DFT results

We ran PET-MAD-S 1.6 (machine-learned potential) on W3Mo2Si10 in C2/m and found that its volume is 13.3 Å^3/atom.

When cubic Cd4SeS3 in P-43m is calculated with PET-MAD-S 1.6 (machine-learned potential), the volume is 26.2 Å^3/atom.

When tetragonal Ba2SbTaO6 in P4/mmm is calculated with MACE-MPA-0 (machine-learned potential), the volume is 15.6 Å^3/atom.

When tetragonal V5B2Pb in I4/mcm is calculated with PBEsol, the volume is 12.7 Å^3/atom.

We ran LDA on cubic MnFe2Si in Fm-3m and found that its volume is 10.3 Å^3/atom. As measured, it has a volume of 10.92 Å³/atom (diffraction).

We ran PBE on rhombohedral K2Ba3Sr3 in R3m and found that its volume is 62.6 Å^3/atom.

We ran PBEsol on rhombohedral Sn4GeSeTe4 in R3m and found that its volume is 29.1 Å^3/atom.

When monoclinic Sn2Ge2Te3S3 in P21 is calculated with rVV10, the volume is 30.2 Å^3/atom.